First-principles data

indium thallium gallium selenide (InTl2GaSe4) (space group P2/m, monoclinic)
functional: DFT (PBEsol)
atomic volume: 25.1 A^3/atom

LiNbO3-type magnesium metasilicate
functional: revPBE
atomic volume: 8.8 A^3/atom
measured: MgSiO3 (Pbca): volume 10.42 Å³/atom (diffraction)

TiAu2 (space group I4/mmm)
functional: PET-OMat-S (machine-learned potential)
atomic volume: 17.1 A^3/atom
measured: volume 16.74 Å³/atom (diffraction)

BaPd2P2 (space group P4/mmm)
functional: PET-OMat-S (machine-learned potential)
atomic volume: 21.3 A^3/atom

HfTaMoC3 (space group C2/c), -1% uniaxial strain along [010]
functional: DFT (PBE)
atomic volume: 11.3 A^3/atom

alpha-quartz silica, under biaxial strain of -1% in the (0001) plane
functional: PET-OMat-S (machine-learned potential)
atomic volume: 13.1 A^3/atom
measured: unstrained SiO2 (P3121): volume 12.56 Å³/atom (diffraction)

ReAl6 (space group Cmcm), +0.8% uniaxial strain along [100]
functional: PET-OMAD-S (machine-learned potential)
atomic volume: 16.1 A^3/atom

intermetallic BaMg2Pb2 (space group P4/nmm, tetragonal), under biaxial strain of -0.75% in the (001) plane
functional: PET-OMat-S (machine-learned potential)
atomic volume: 31.1 A^3/atom
measured: unstrained BaMg2Pb2 (P4/nmm): volume 30.27 Å³/atom (diffraction)

B2 MgTl (space group Pm-3m, cubic)
functional: AM05
atomic volume: 23.8 A^3/atom
measured: volume 23.88 Å³/atom (diffraction)

tin magnesium oxide (Sn5MgO6) (space group P4mm, tetragonal)
functional: PBE+D3(BJ)
atomic volume: 17.3 A^3/atom

InGaO3 (space group R3c), -0.8% biaxial strain in the (0001) plane
functional: PET-MAD-S 1.6 (machine-learned potential)
atomic volume: 10.9 A^3/atom
measured: unstrained InGaO3 (P63/mmc): volume 11.42 Å³/atom (diffraction)

intermetallic HfGa (space group P-6m2, hexagonal)
functional: DFT (PBEsol)
atomic volume: 19.0 A^3/atom
measured: HfGa (Pbcm): volume 18.35 Å³/atom (diffraction)

BaLaNi2O6 (space group P4/mmm)
functional: SevenNet-0 (machine-learned potential)
atomic volume: 12.2 A^3/atom

ZrSiC2 (space group P3m1, trigonal)
functional: PET-OMat-S (machine-learned potential)
atomic volume: 13.5 A^3/atom

ordered Sn0.5Ge0.5 (space group P63/mmc, hexagonal)
functional: GFN1-xTB (tight binding)
atomic volume: 21.4 A^3/atom

intermetallic Sr2In2AlPb (space group P3m1, trigonal), ε_[1-100] = +1.2%, uniaxial
functional: PET-MAD-S 1.6 (machine-learned potential)
remark: doubtful: it relaxed to a cell whose proportions differ from the given one's by over 8%
atomic volume: 30.9 A^3/atom

ordered InSb0.75P0.25 (space group P-43m, cubic)
functional: DFT-LDA
atomic volume: 31.4 A^3/atom

tantalum niobium vanadium nitride (TaNbV2N4) (space group Pm, monoclinic)
functional: PET-OMat-S (machine-learned potential)
atomic volume: 9.9 A^3/atom

2H-germanium, ε_[11-20] = -1%, uniaxial
functional: GFN1-xTB (tight binding)
atomic volume: 24.2 A^3/atom
measured: unstrained Ge (Fd-3m): volume 22.64 Å³/atom (298 K, diffraction)

B2NAs (space group P3m1, trigonal)
functional: GFN1-xTB (tight binding)
atomic volume: 9.8 A^3/atom

Sn2TiSiO8 (space group Cmm2, orthorhombic)
functional: SevenNet-0 (machine-learned potential)
atomic volume: 10.9 A^3/atom

BaCaMg4Sb4 (space group P2/m)
functional: PBE+D3
atomic volume: 30.1 A^3/atom

Pb2ZrTiO6 (space group Amm2)
functional: DFT (PBE)
atomic volume: 14.2 A^3/atom

PtSi (space group Pm-3m)
functional: DFT (PBE)
atomic volume: 14.6 A^3/atom
measured: PtSi (Pnma): volume 14.79 Å³/atom (diffraction)